Calculations on LaTi2InC [P4/mmm] (on the lattice of LaTi2AlC) with SCAN+rVV10 yield a spin polarisation of the electronic states near the Fermi level of 27.82 % and a largest on-site spin moment of 0.565 Bohr magnetons.
With PET-MAD-S 1.6 (machine-learned potential), we obtain for rhombohedral AuCa2ClO2 [R-3m] a V/N of 19.0 Å³/atom.
Calculations on tetragonal F5InK2 [P4/mmm] with DFT-HSE06 (remark: doubtful) yield a directionally averaged hole effective mass (harmonic mean) of 4.051 m_0.
Calculations on hexagonal B2Nb4SeSn [P-6m2] (at the lattice parameters of Nb4B2SnS) with DFT-HSE06 yield a theoretical energy band gap of 0.00 eV.
Calculations on hexagonal Cl3CoTl [P63/mmc] with DFT-r2SCAN (remark: doubtful: the cells may be in different spin or electronic states, so their differences needn't come from the stated change; without LO-TO splitting) yield a highest-frequency Γ mode without LO–TO splitting of 287 1/cm.
Calculations on orthorhombic AsBi2Nb2Ta [Imm2] with DFT-r2SCAN yield a V/N of 21.2 Å³/atom.
With WC, we obtain for LaHf2Al4 [I4/mmm] a theoretical energy band gap of 0.00 eV.
Calculations on orthorhombic AsAuRb2 [Cmcm] with DFT-r2SCAN yield an effective mass of electrons of 0.38 m_0.
With DFT-PBEsol, we obtain for tetragonal CuRh3 [P4/mmm] (at the lattice parameters of Ag3Cu) a density of states within about 0.2 eV of the Fermi energy of 1.262 states/eV per atom.
Calculations on wurtzite-kesterite Ag2S4SnZn with DFT-HSE06 (remark: doubtful: it includes the strain energy of another functional's geometry) yield an E_form of -0.51 eV per atom.
Calculations on orthorhombic CsHSn [Ama2] with DFT-r2SCAN (remark: without LO-TO splitting) yield a highest-frequency Γ mode without LO–TO splitting of 1568 1/cm.
Calculations on SrCdS2O8 [P-3m1] with DFT-PBEsol yield a c33 of 93.44 GPa, a c44 of 19.98 GPa, a Voigt-Reuss-Hill Poisson ratio ν_VRH of 0.360, a longitudinal acoustic velocity (polycrystalline average) of 5.065 km s⁻¹, an isotropic aggregate VS of 2.371 km s⁻¹ and a θD from the mean sound velocity of 326.6 K.
With DFT-PBEsol, we obtain for tetragonal Al3PSb2 [I-4m2] (+0.5% (110) biaxial strain) (remark: without LO-TO splitting) a highest-frequency Γ mode without LO–TO splitting of 379 1/cm.
Calculations on trigonal MoNbSeTe3 [P3m1] ((0001)-plane biaxial strain: +3%, cell clamped out of plane) with DFT (LDA) yield a theoretical energy band gap of 0.00 eV.
With GAM, we obtain for trigonal NaRbSb2Zn2 [P-3m1] a c13 of 5.92 GPa, a c33 of 25.95 GPa, a c44 of 7.85 GPa, a Voigt-Reuss-Hill Poisson ratio ν_VRH of 0.227, a longitudinal acoustic velocity (polycrystalline average) of 3.172 km s⁻¹ and an isotropic aggregate VS of 1.884 km s⁻¹.
With B3LYP, we obtain for rhombohedral CN2Zn [R-3m] (-2.4% (11-20) biaxial strain) a theoretical minimum direct energy gap of 5.106 eV.
With DFT-PBEsol, we obtain for trigonal AgCuIn2Ni2 [P3m1] (-2% (11-20) biaxial strain) (remark: doubtful) an elastic strain energy of 7.412 meV/atom.
Calculations on monoclinic S3Sc2 [C2/m] with r²SCAN+D3(BJ)-ATM yield a mean electronic dielectric constant ε∞ of 7.153 and a polarization-averaged long-wavelength refractive index of 2.675.
With AM05, we obtain for tetragonal AlCu2Pt [I-4m2] a density of states within about 0.2 eV of the Fermi energy of 0.334 states/eV per atom and an avg. Fermi velocity vF of 7.906 10⁵ m/s.
With SevenNet-0 (machine-learned potential), we obtain for Ca2GeO4 [Pbam] a modulus of rigidity (Hill average) of 63.33 GPa, an E_VRH of 162.6 GPa, a Voigt-Reuss-Hill Poisson ratio ν_VRH of 0.284, a longitudinal acoustic velocity (polycrystalline average) of 7.076 km s⁻¹, an isotropic aggregate VS of 3.887 km s⁻¹ and a θD from the mean sound velocity of 559.3 K.
Calculations on Au4AgSn3 [Pmm2] (+2% uniaxial strain along [001]) with PBEsol+D3(BJ) yield a density of states within about 0.2 eV of the Fermi energy of 0.387 states/eV per atom.
Calculations on trigonal N6Ta2TiW3 [P3m1] with DFT-PBEsol yield an E_form of -0.90 eV per atom.
With DFT-PBEsol, we obtain for orthorhombic BrCa2I5K2 [Amm2] a mean electronic dielectric constant ε∞ of 3.644 and a polarization-averaged long-wavelength refractive index of 1.909.
With RS-DDH, we obtain for CuSiO3 [Pmma] (+1% biaxial strain in the (001) plane) (remark: not the ground state) a theoretical energy band gap of 4.67 eV. In the lab, unstrained CuSiO3 (dehydrated dioptase, R-3) shows a band gap of 3.52 eV (powder, 300 K, UV-VIS reflectance).
Calculations on rhombohedral AuNiSrZn [R3m] with DFT-PBEsol yield a V/N of 21.2 Å³/atom.
Calculations on cubic GaLiPdZr [F-43m] with mTASK yield a theoretical minimum direct energy gap of 1.806 eV.
Calculations on δ-Al3Ni2 with PET-OMat-S (machine-learned potential) yield an E_form of -0.61 eV per atom. Experiment gives it a formation enthalpy of -67.5 kcal/mol (298 K).
Calculations on orthorhombic AlSSe3W [Amm2] with DFT-HSE06 (remark: doubtful: the cells may differ in a second way, such as a distortion that only some of them made, so their differences needn't come from the stated change) yield a density of states within about 0.4 eV of the Fermi energy of 0.221 states/eV per atom.
Calculations on K3RbAu2P2 [Pm] with DFT (LDA) yield a V/N of 26.6 Å³/atom.
With DFT-HSE06, we obtain for monoclinic AgCNS [Cm] a maximum phonon frequency at Γ (simulation cell) of 2264 1/cm.
With SOGGA11, we obtain for RuCoNiAl3 [P4mm] a theoretical energy band gap of 0.00 eV.
With mBEEF, we obtain for orthorhombic ordered WS1.5Se0.5 [Imm2] a density of states within about 0.4 eV of the Fermi energy of 0.413 states/eV per atom.